Computed values

At the SevenNet-0 (machine-learned potential) level, ilmenite-type magnesium metastannate in R-3, No. 148 (+0.75% [0001] uniaxial strain) shows a cell volume per atom of 11.8 Å³/atom. In the lab, H2FeO2 (Cmcm) shows a volume of 7.45 Å³/atom (diffraction). At the rev-vdW-DF2 level, brucite-type H2FeO2 shows a cell volume per atom of 8.0 Å³/atom. At the PBE level, HfZr3O8 in Amm2, No. 38 ((001) biaxial strain, ε = -1.5%) shows a cell volume per atom of 11.2 Å³/atom. According to r2SCAN, Pb3HfTi2O9 in Cmmm (remark: doubtful: it includes the strain energy of another functional's geometry) has a ΔH_f of -2.67 eV per atom.